Simulation summary

At the r2SCAN meta-GGA level, monoclinic UFeGe shows a cell volume per atom of 18.0 Å3/atom.
At the r2SCAN meta-GGA level, Hf2MnCo5B2 (P4/mbm) shows a cell volume per atom of 11.3 Å3/atom.
At the r2SCAN+U level, monoclinic Tm2CuO4 (No. 14) shows a cell volume per atom of 11.9 Å3/atom.
According to r2SCAN meta-GGA, orthorhombic MgMnFe (No. 38) has a cell volume per atom of 15.4 Å3/atom.
At the r2SCAN meta-GGA level, tetragonal ScMo2O6 (No. 136) shows a cell volume per atom of 11.5 Å3/atom.
At the r2SCAN meta-GGA level, orthorhombic Mn3Ru13 (No. 38) shows a cell volume per atom of 13.6 Å3/atom.
At the r2SCAN+rVV10 level, rhombohedral YZnPO (No. 166) shows a cell volume per atom of 16.3 Å3/atom.
At the r2SCAN+rVV10 level, orthorhombic Pt2Ge3 (No. 62) shows a cell volume per atom of 17.4 Å3/atom.
At the r2SCAN meta-GGA level, Hf3Pd4Ge4 (Immm) shows a cell volume per atom of 16.8 Å3/atom.
According to r2SCAN meta-GGA, orthorhombic K2MgO2 (No. 72) has a cell volume per atom of 16.8 Å3/atom.
According to r2SCAN meta-GGA, trigonal Ba2Pt3 (No. 164) has a cell volume per atom of 34.5 Å3/atom.
According to r2SCAN meta-GGA, hexagonal Ba5Zn3Ga2Pb (No. 187) has a cell volume per atom of 31.7 Å3/atom.
According to r2SCAN meta-GGA, Zn3BeO4 (I-42m) has a cell volume per atom of 10.3 Å3/atom.
At the r2SCAN meta-GGA level, monoclinic Sc5S7 (No. 12) shows a cell volume per atom of 19.3 Å3/atom.
At the PBE0 level, triclinic Cu3V2O8 (No. 2) shows a cell volume per atom of 12.7 Å3/atom. Measurements on Cu3V2O8 (P-1) find a volume of 11.98 Å³/atom (diffraction).
At the r2SCAN meta-GGA level, monoclinic Sr3CaPd (No. 8) shows a cell volume per atom of 40.8 Å3/atom.
At the r2SCAN meta-GGA level, ZrNiIr (Imma) shows a cell volume per atom of 15.2 Å3/atom.
At the DFT (PBEsol) level, hexagonal Zr5GeSb3 (No. 193) shows a cell volume per atom of 20.6 Å3/atom.
At the r2SCAN meta-GGA level, HgIn2S4 (Fd-3m) shows a cell volume per atom of 23.4 Å3/atom. In the lab, HgIn2S4 (Fd-3m) shows a volume of 22.57 Å³/atom (diffraction).
At the HSE06 hybrid DFT level, Mg3CdO4 (Pmn21) shows a cell volume per atom of 12.8 Å3/atom.
At the r2SCAN+rVV10 level, rhombohedral BiScTe3 (No. 160) shows a cell volume per atom of 32.3 Å3/atom.
At the HSEsol level, MgSnP2 (I-42d) shows a cell volume per atom of 24.5 Å3/atom.
According to r2SCAN meta-GGA, orthorhombic ZrNiB4 (No. 65) has a cell volume per atom of 8.9 Å3/atom.
According to optB86b-vdW, CdSiP2 (I-42d) has a cell volume per atom of 21.3 Å3/atom.
At the r2SCAN+rVV10 level, orthorhombic KTeF5 (No. 57) shows a cell volume per atom of 16.4 Å3/atom. Measurements on it find a volume of 17.39 Å³/atom (diffraction).
At the r2SCAN meta-GGA level, tetragonal AgZn2InS4 (No. 82) shows a cell volume per atom of 21.9 Å3/atom.
At the r2SCAN meta-GGA level, monoclinic GaAlO3 (C2/m) shows a cell volume per atom of 9.8 Å3/atom.
At the r2SCAN meta-GGA level, trigonal ordered Cd0.25Zn0.75S (No. 156) shows a cell volume per atom of 20.9 Å3/atom.
At the r2SCAN+rVV10 level, orthorhombic K2PdS2 (No. 71) shows a cell volume per atom of 23.6 Å3/atom.
According to r2SCAN meta-GGA, chalcopyrite ZnGeP2 has a cell volume per atom of 19.9 Å3/atom. Measurements on it find a volume of 20.05 Å³/atom (diffraction).
According to r2SCAN+D4, rhombohedral Sb8Te9 (No. 166) has a cell volume per atom of 32.8 Å3/atom. As measured, it has a volume of 31.85 Å³/atom (293 K, diffraction).
According to r2SCAN meta-GGA, tetragonal Zr2AgCd (No. 99) has a cell volume per atom of 20.9 Å3/atom.